Calculated properties

HgMg3Te2Se2 [Amm2] by GGA-PBEsol -> formation energy -0.8 eV/atom
rhombohedral Al4C3 [R-3m], +2.4% uniaxial strain along [11-20] by PET-OMAD-S (machine-learned potential) -> energy relative to the unstrained cell 4.977 meV/atom, uniaxial stress, positive in tension 5.757 GPa
NaLiZrSe3 [C2/m] by r²SCAN -> density 4.413 g/cm³, mean distance to the nearest neighbour 2.743 Å, lattice constant a 6.870 Å, lattice constant b 11.72 Å, lattice constant c 7.049 Å, β of the conventional cell 108.3 °
YFe2GeSi [I4mm], +0.75% biaxial strain parallel to (001) by r²SCAN (remark: doubtful: it relaxed to a cell whose proportions differ from the given one's by over 8%) -> density of states within about 0.2 eV of the Fermi level 0.300 states/eV per atom, spin polarisation near the Fermi level 3.03 %, largest spin moment on one atom 2.719 μB, energy relative to the unstrained cell 1.316 meV/atom, mean in-plane stress, positive in tension 1.704 GPa
indium thiobromide [Pmn2_1] by r²SCAN+D3(BJ) -> density 4.275 g/cm³, mean distance to the nearest neighbour 2.475 Å, lattice constant a 3.969 Å, lattice constant b 7.953 Å, lattice constant c 5.581 Å, mean distance from the In site to its 4 nearest neighbours 2.493 Å
MgCdS2 [P-4m2], -1.2% biaxial strain in the (001) plane by HSE -> calculated smallest direct gap 3.013 eV
ScInGa2N4 [R-3m], -2.4% biaxial strain parallel to (0001) by r²SCAN -> volume 10 Å³/atom
Ga3PAs2 [Cmc2_1] by r²SCAN -> volume 22 Å³/atom
Cs4IF3 [Pm-3m] by MVS -> electron effective mass 0.49 m_e
zinc-blende mercury(II) selenide, +2% biaxial strain parallel to (110) by Stillinger-Weber (force field) -> volume 29 Å³/atom [measured: unstrained HgSe (F-43m): volume 28.15 Å³/atom (diffraction)]
bismuth orthoniobate [C2/c], +2% biaxial strain in (001), no Poisson relaxation by LC-ωPBE (remark: without LO-TO splitting) -> highest zone-center phonon 788 cm-1 [measured: unstrained BiNbO4 (Pnna): highest zone-centre phonon 894 cm⁻¹ (powder, Raman scattering at room temperature)]
BiInO3 [Pmc21] by LAK (remark: doubtful: it includes the strain energy of another functional's geometry) -> formation energy -1.6 eV/atom
Pb4Se2TeS [Cm] by HSE -> volume 30 Å³/atom
Ti2Pt2GeSi [P-4m2] by GGA-PBEsol -> formation energy -0.9 eV/atom
ruthenium monosilicide [C2/m] by HSE12s -> density of states within about 0.2 eV of the Fermi level 0.558 states/eV per atom, mean Fermi velocity 4.253 10⁵ m/s
Mg2LaZnHg [Cmcm] by r²SCAN -> density of states within about 0.4 eV of the Fermi level 0.696 states/eV per atom, highest zone-centre vibration of the computed cell 260.6 cm⁻¹
VFe2Rh [I4/mmm] by MACE-MPA-0 (machine-learned potential) (remark: without LO-TO splitting) -> highest zone-center phonon 227 cm-1
CaCd2ZnSe4 [R3m] by GGA-PBEsol (remark: without LO-TO splitting) -> highest zone-center phonon 253 cm-1
BaCa4O5 [C2/m] by GGA-PBEsol (remark: doubtful) -> mean lattice thermal conductivity at 300 K 2.687 W/(m K), mean lattice thermal conductivity at 300 K with a single isotope of each element 2.696 W/(m K)
Cs2K2Cu3Ag [Pmm2] by BEEF-vdW -> volume 41 Å³/atom
dilithium peroxide [P4_2/mnm] by PET-OMat-S (machine-learned potential) -> volume 10 Å³/atom [measured: LiO (P63/mmc): volume 8.37 Å³/atom (diffraction)]
ZrAuCuIn [F-43m], on the lattice of ZrIrCuIn by HSE03 -> calculated band gap 0.0 eV
trilithium niobate [I4/mmm] by r²SCAN -> volume 9 Å³/atom [measured: Li3NbO4 (C2/m): volume 9.39 Å³/atom (20 K, diffraction)]
YInGaAlAs4 [Pm] by r²SCAN -> electron effective mass 0.12 m_e
Nb2IrCo3 [R-3m] by GGA-PBEsol -> formation energy -0.3 eV/atom
Fe2CoPtNi2 [P4mm], -2.4% biaxial strain parallel to (110) by r²SCAN -> volume 12 Å³/atom
LiInSSe [I2_12_12_1], under uniaxial strain of +3% in the [100] direction, other dimensions fixed by GGA-PBEsol -> static dielectric constant 9
TiGe3O8 [P-4m2] by G0W0+BSE -> binding energy of the lowest direct exciton 1.677 eV, energy of the lowest bright exciton 5.641 eV, refractive index at 589 nm with excitons 1.580
beryllium monosulfide [P-3m1], in the unit cell of BeSe by PBEsol+D3(BJ) -> calculated smallest direct gap 4.850 eV
Cd3Zn3SeTe5 [P3m1], under uniaxial strain of +3% in the [0001] direction, other dimensions fixed by HSE -> lowest optical phonon at the zone centre (negative if imaginary) 22.35 cm⁻¹
La2AuAg3 [Pmm2], under 1 GPa pressure by r²SCAN -> density of states within about 0.2 eV of the Fermi level 0.787 states/eV per atom
LiIrIn2 [Fm-3m] by GGA-PBEsol (remark: without LO-TO splitting) -> highest zone-center phonon 329 cm-1